r²SCAN gives YBe3Al2 (Cmmm) a V/N of 14 A^3/atom.
r²SCAN gives cubic spinel cadmium indate a V/N of 14 A^3/atom. When it is measured, the volume is 13.75 Å³/atom (diffraction).
GGA-PBEsol gives Tb2Cd3Si3O12 (Ia-3d) a V/N of 12 A^3/atom.
GGA-PBEsol predicts that IrBaLiH6 (P3m1) has a V/N of 12 A^3/atom.
r²SCAN predicts that PdNa (P6_3/mmc) has a V/N of 24 A^3/atom.
rev-vdW-DF2 predicts that Hg3GeF6 (P2/m) has a V/N of 19 A^3/atom.
r2SCAN+rVV10 gives SnIn4 (R-3m) a V/N of 26 A^3/atom.
r2SCAN+rVV10 gives ordered HfGeTe2.5Se0.5 (P3m1) a V/N of 29 A^3/atom.
r²SCAN predicts that RhAlCu2O4 (C2/m) has a V/N of 11 A^3/atom.
GGA-PBEsol gives CaMgAu (I4/mmm) a V/N of 23 A^3/atom.
r2SCAN+rVV10 predicts that ZnNa2I4 (I-42m) has a V/N of 42 A^3/atom.
r2SCAN+rVV10 gives RbB2F7 (P2) a V/N of 15 A^3/atom.
GGA-PBEsol predicts that Cd5Li6 (Ibam) has a V/N of 18 A^3/atom.
r²SCAN predicts that Cd4AuNaAs2 (R-3m) has a V/N of 24 A^3/atom.
GGA-PBEsol gives Pt3Tc2B2 (P-3m1) a V/N of 12 A^3/atom.
r2SCAN+rVV10 gives CsGeIBr2 (Amm2) a V/N of 37 A^3/atom.
r²SCAN predicts that Tc3Re (Pm-3m) has a V/N of 14 A^3/atom.
r²SCAN predicts that InScAu2S4 (P2/m) has a V/N of 23 A^3/atom.
r2SCAN+rVV10 predicts that ZnB2N2 (P-3m1) has a V/N of 10 A^3/atom.
r²SCAN predicts that WVNaO6 (R3) (NM calculation) has a V/N of 12 A^3/atom.
r2SCAN+rVV10 predicts that Na3O (P-3m1) has a V/N of 22 A^3/atom.
r²SCAN predicts that AuNaTe (P6_3/mmc) has a V/N of 27 A^3/atom. In the lab, it shows a volume of 25.54 Å³/atom (diffraction).
r²SCAN predicts that K2HfB2O6 (P-3) has a V/N of 14 A^3/atom.
r²SCAN predicts that Zn2NaAs2H (P3m1) has a V/N of 19 A^3/atom.